Experimentally, AgAlTe2 (I-42d) has a volume of 29.31 Å³/atom (diffraction). Within optPBE-vdW, AgAlTe2 [P-4m2, No. 115] is found to have a volume of 31.8 Å³/atom.

TiNbMo [P3m1] was studied in DFT (r2SCAN), where its volume equals 16.7 Å³/atom.

Pd4Ag3 [C2/m, No. 12] was studied in PET-OMAD-S (machine-learned potential), where its volume equals 15.4 Å³/atom.

Measurements on ScN (Fm-3m) find a volume of 11.46 Å³/atom (diffraction). Within DFT-PBEsol, zinc-blende ScN is found to have a volume of 14.2 Å³/atom.

Within DFT-PBEsol, CaZrAs2O8 [C2/m, No. 12] is found to have a volume of 14.2 Å³/atom.

Within SevenNet-l3i5 (machine-learned potential), Zr5TiGa2C2 [Amm2, No. 38] is found to have a volume of 17.5 Å³/atom.

Within DFT (r2SCAN), ZrIrCoZn [F-43m, No. 216] is found to have a volume of 14.7 Å³/atom.

Within DFT-PBEsol, CuAgZnGeSe4 [C2] is found to have a volume of 22.9 Å³/atom.